First-principles data

[PET-OMat-S (machine-learned potential)] Li8O6Sn (No. 148), under biaxial strain of +1% in the (10-10) plane: atomic volume = 9 Å3/atom [experimental value: unstrained Li8O6Sn (R-3): volume = 8.77 Å³/atom (diffraction)]
[WC] ordered W0.25Mo0.75S2 (No. 187): directionally averaged hole effective mass (harmonic mean) = 0.714 mₑ
[SevenNet-l3i5 (machine-learned potential)] CuMgP (No. 62), under biaxial strain of -1% in the (100) plane: atomic volume = 15 Å3/atom
[PBEsol] Ga2Se2Te, sheet: mean nearest-neighbour distance = 2.602 Å, vertical distance between the top and bottom atoms = 6.356 Å, cell length a = 3.720 Å, average distance from the Ga site to its 6 nearest neighbors = 2.678 Å